Calculated properties

[LDA] Lu3 N2 Sn2 Ti1 (space group P3m1): calculated band gap = 0.00 eV
[HSEsol] C2H4N4 (space group P2_1/c), at 0.5 GPa: calculated band gap = 6.12 eV
[r²SCAN] HfTaNb2Ni4Si8 (space group I4mm), spins alternating (101) planes: calculated band gap = 0.00 eV
[GLLB-SC] Al2 Ga1 In1 N4 (space group C2/m): calculated band gap = 3.98 eV
[GGA-PBEsol] Hf1 Ni2 Si2 Ti1 (space group R3m), biaxially strained by -1% in the (0001) plane: calculated band gap = 0.69 eV
[HSE06@PBE] Ge1 N8 Si4 Sn1 (space group Pm), -0.5% uniaxial deformation along [100]: calculated band gap = 4.29 eV
[HSE03] Cu1 Ga1 O1 Se1 (space group P3m1), at 2.5 GPa: calculated band gap = 0.71 eV
[r²SCAN] Heusler FeCo2Ga, at 1.5 GPa: calculated band gap = 0.00 eV [measured: FeCo2Ga (Fm-3m) at ambient pressure: band gap 0 eV (metallic, no gap)]
[HISS] Pt1 S6 Sn2 (space group C2/m), at 6 GPa: calculated band gap = 1.86 eV
[r²SCAN] MoSn2O6 (space group P42/mnm): calculated band gap = 0.17 eV
[HSE] Cd2Mn2SSe3 (space group P1), +1.2% uniaxial strain along [001]: calculated band gap = 2.34 eV
[HSE] Au1 Ba2 O6 Y1 (space group P4/mmm), ordered P4/mmm structure with 67% unlike-atom pairs: calculated band gap = 0.00 eV